{"compound": "In2Te3", "space_group": "P61", "observed": "In2Te3 (F-43m): volume 35.18 Å³/atom (diffraction)", "method": "r2SCAN+rVV10", "volume [Å³ per atom]": 36}
{"compound": "spinel Dy2MgS4", "method": "PBEsol", "formation energy [eV per atom]": -1.9}
{"compound": "CrB", "space_group": "Pnma", "method": "r2SCAN", "shear modulus [GPa]": 190, "Young's modulus [GPa]": 435}
{"compound": "Fe15Pd", "space_group": "Pm-3m", "system": "(211) slab", "method": "r2SCAN", "surface energy [J/m²]": 2.5}
{"compound": "V4MnCo3", "space_group": "Im-3m", "method": "r2SCAN", "volume [Å³ per atom]": 12}
{"compound": "ZnSi2Bi2", "space_group": "P1", "method": "r2SCAN+rVV10", "formation energy [eV per atom]": 0.1}
{"compound": "SrNi4O8", "space_group": "R-3m", "method": "HSE06", "calculated band gap [eV]": 1.7}
{"compound": "calcium ferrite-type CaAl2O4", "space_group": "Pnma", "method": "the RPA on the bulk modulus (on r2SCAN's orbitals)", "bulk modulus by the RPA [GPa]": 205}
{"compound": "Th2FeRuC2H2", "space_group": "Pmmm", "method": "r2SCAN", "bulk modulus [GPa]": 163}
{"compound": "NbVO4F2", "space_group": "P1", "method": "r2SCAN+rVV10", "volume [Å³ per atom]": 12}
{"compound": "BaSn2AsN", "space_group": "C2/m", "method": "r2SCAN", "formation energy [eV per atom]": -0.4}
{"compound": "Li2CdSnTe4", "space_group": "Pmn21", "method": "r2SCAN+rVV10", "volume [Å³ per atom]": 33}